DFT results

η-Ta2N3 (space group Pnma), (001) surface, 8.1 Å film by PBE -> density of states within about 0.2 eV of the Fermi energy 0.193 states/eV per atom
InGaAlAs3 (indium gallium aluminum arsenide) (space group P3m1) by SevenNet-0 (machine-learned potential) -> formation energy -0.34 eV per atom
silver indium telluride (AgInTe2) (space group I-42d) by PBEsol -> formation energy -0.22 eV per atom; vs measured: formation enthalpy = -115 kJ/mol, or -0.298 eV per atom (at 298 K, by electromotive force measurements)
BeFeCoSi (beryllium iron cobalt silicide) (space group F-43m), (110) facet, 3.8 Å slab by LDA (remark: doubtful) -> density of states within about 0.2 eV of the Fermi energy 1.582 states/eV per atom